{"formula": "alpha-SnS", "sg": "Pnma", "case": "+2% biaxial strain in the (100) plane", "xc": "PBEsol on HSE06 bands + spin-orbit coupling", "isotropic average of the electron mobility at T = 300 K [cm²/Vs]": 164.9, "300 K electron mobility averaged within the strain plane [cm²/Vs]": 181.0, "cross-plane electron mobility (normal to the strained plane, 300 K) [cm²/Vs]": 132.7, "hole mobility μh at 300 K (averaged over directions) [cm²/Vs]": 13.83, "μh (strain-plane average, 300 K) [cm²/Vs]": 17.48, "μp normal to the strained plane at 300 K [cm²/Vs]": 6.542, "expt.": "SnS (Pnma): electron mobility = 8.3 cm²/(V s) (polycrystal, n-type, grain-boundary scattering present), hole mobility = 90 cm²/(V s) (single crystal, 1e+18 carriers per cm³, 300 K, p-type)"}
{"formula": "magnesium telluride", "sg": "F-43m, no. 216", "case": "+2.4% uniaxial strain parallel to [110]", "xc": "PBEsol on HSE06 bands + spin-orbit coupling", "isotropic average of the electron mobility at T = 300 K [cm²/Vs]": 425.3, "electron mobility along the stress direction at 300 K [cm²/Vs]": 433.9, "electron mobility μe at 300 K averaged over directions normal to the stress axis [cm²/Vs]": 421.0, "hole mobility μh at 300 K (averaged over directions) [cm²/Vs]": 44.57, "longitudinal hole mobility μh (along the stress, T = 300 K) [cm²/Vs]": 24.85, "300 K mobility of holes averaged over directions perpendicular to the stress [cm²/Vs]": 54.43}
{"formula": "BeZnSe2", "sg": "R3m", "case": "+1% uniaxial strain along [0001]", "xc": "PBEsol on HSE06 bands + spin-orbit coupling", "isotropic average of the electron mobility at T = 300 K [cm²/Vs]": 195.0, "electron mobility along the stress direction at 300 K [cm²/Vs]": 229.1, "electron mobility μe at 300 K averaged over directions normal to the stress axis [cm²/Vs]": 178.0, "hole mobility μh at 300 K (averaged over directions) [cm²/Vs]": 125.8, "longitudinal hole mobility μh (along the stress, T = 300 K) [cm²/Vs]": 50.59, "300 K mobility of holes averaged over directions perpendicular to the stress [cm²/Vs]": 163.3}
{"formula": "Zn2OS", "sg": "I-42d, no. 122", "case": "(100)-plane biaxial strain: -3.6%", "xc": "PBEsol on HSE06 bands + spin-orbit coupling", "isotropic average of the electron mobility at T = 300 K [cm²/Vs]": 395.7, "300 K electron mobility averaged within the strain plane [cm²/Vs]": 398.5, "cross-plane electron mobility (normal to the strained plane, 300 K) [cm²/Vs]": 390.1, "hole mobility μh at 300 K (averaged over directions) [cm²/Vs]": 23.43, "μh (strain-plane average, 300 K) [cm²/Vs]": 28.79, "μp normal to the strained plane at 300 K [cm²/Vs]": 12.70}
{"formula": "wurtzite boron phosphide", "case": "(10-10)-plane biaxial strain: +1%", "xc": "PBEsol on HSE06 bands + spin-orbit coupling", "remark": "doubtful", "isotropic average of the electron mobility at T = 300 K [cm²/Vs]": 2995, "300 K electron mobility averaged within the strain plane [cm²/Vs]": 3307, "cross-plane electron mobility (normal to the strained plane, 300 K) [cm²/Vs]": 2370, "hole mobility μh at 300 K (averaged over directions) [cm²/Vs]": 3290, "μh (strain-plane average, 300 K) [cm²/Vs]": 2243, "μp normal to the strained plane at 300 K [cm²/Vs]": 5384, "expt.": "BP (F-43m): hole mobility = 500 cm²/(V s) (1e+18 carriers per cm³, 295 K); unstrained BP (zincblende, F-43m): electron mobility = 40 cm²/(V s) (300 K, approximate)"}
{"formula": "chalcopyrite beryllium silicon nitride", "xc": "PBEsol on HSE06 bands + spin-orbit coupling", "isotropic average of the electron mobility at T = 300 K [cm²/Vs]": 1343, "electron mobility perpendicular to the c axis at 300 K [cm²/Vs]": 1621, "hole mobility μh at 300 K (averaged over directions) [cm²/Vs]": 67.40, "hole mobility perpendicular to the c axis at 300 K [cm²/Vs]": 66.80, "out-of-plane (c-axis) hole mobility at 300 K [cm²/Vs]": 68.61}
{"formula": "AuPS2", "sg": "Pm, no. 6", "xc": "PBEsol on HSE06 bands + spin-orbit coupling", "isotropic average of the electron mobility at T = 300 K [cm²/Vs]": 120.8, "hole mobility μh at 300 K (averaged over directions) [cm²/Vs]": 18.52}
{"formula": "TiSiC2", "sg": "R3m, no. 160", "case": "at 4.5 GPa", "xc": "PBEsol on HSE06 bands + spin-orbit coupling", "remark": "doubtful", "isotropic average of the electron mobility at T = 300 K [cm²/Vs]": 75.04, "electron mobility perpendicular to the c axis at 300 K [cm²/Vs]": 78.16, "electron mobility parallel to c at 300 K [cm²/Vs]": 68.79}
{"formula": "PbCaS2", "sg": "R-3m, no. 166", "xc": "PBEsol on HSE06 bands + spin-orbit coupling", "isotropic average of the electron mobility at T = 300 K [cm²/Vs]": 91.58, "electron mobility perpendicular to the c axis at 300 K [cm²/Vs]": 105.3, "electron mobility parallel to c at 300 K [cm²/Vs]": 64.10, "hole mobility μh at 300 K (averaged over directions) [cm²/Vs]": 84.39, "hole mobility perpendicular to the c axis at 300 K [cm²/Vs]": 77.80, "out-of-plane (c-axis) hole mobility at 300 K [cm²/Vs]": 97.57}
{"formula": "ZnGeN2", "sg": "I-42d", "case": "-1% biaxial strain in the (001) plane", "xc": "PBEsol on HSE06 bands + spin-orbit coupling", "isotropic average of the electron mobility at T = 300 K [cm²/Vs]": 1145, "300 K electron mobility averaged within the strain plane [cm²/Vs]": 1112, "cross-plane electron mobility (normal to the strained plane, 300 K) [cm²/Vs]": 1210, "hole mobility μh at 300 K (averaged over directions) [cm²/Vs]": 74.99, "μh (strain-plane average, 300 K) [cm²/Vs]": 68.71, "μp normal to the strained plane at 300 K [cm²/Vs]": 87.56, "expt.": "ZnGeN2 (phase not stated): electron mobility = 17 cm²/(V s) (298 K, Hall mobility, highest among MOCVD films on sapphire, unintentional n-type 2e18-2e19 cm-3)"}
{"formula": "HfSnO4", "sg": "Cmmm, no. 65", "case": "(100)-plane biaxial strain: -2.25%", "xc": "PBEsol on HSE06 bands + spin-orbit coupling", "isotropic average of the electron mobility at T = 300 K [cm²/Vs]": 159.7, "300 K electron mobility averaged within the strain plane [cm²/Vs]": 161.4, "cross-plane electron mobility (normal to the strained plane, 300 K) [cm²/Vs]": 156.2}
{"formula": "ordered Ga0.25Al0.75N", "sg": "P-43m, no. 215", "case": "(111)-plane biaxial strain: +1.5%", "xc": "PBEsol on HSE06 bands + spin-orbit coupling", "isotropic average of the electron mobility at T = 300 K [cm²/Vs]": 448.6, "300 K electron mobility averaged within the strain plane [cm²/Vs]": 473.1, "cross-plane electron mobility (normal to the strained plane, 300 K) [cm²/Vs]": 399.7, "μh (strain-plane average, 300 K) [cm²/Vs]": 16.59, "expt.": "Ga0.25Al0.75N (alloy, P63mc): electron mobility = 26 cm²/(V s) (film, doped, 5.6e+18 carriers per cm³, 295 K, Hall mobility, Hall effect)"}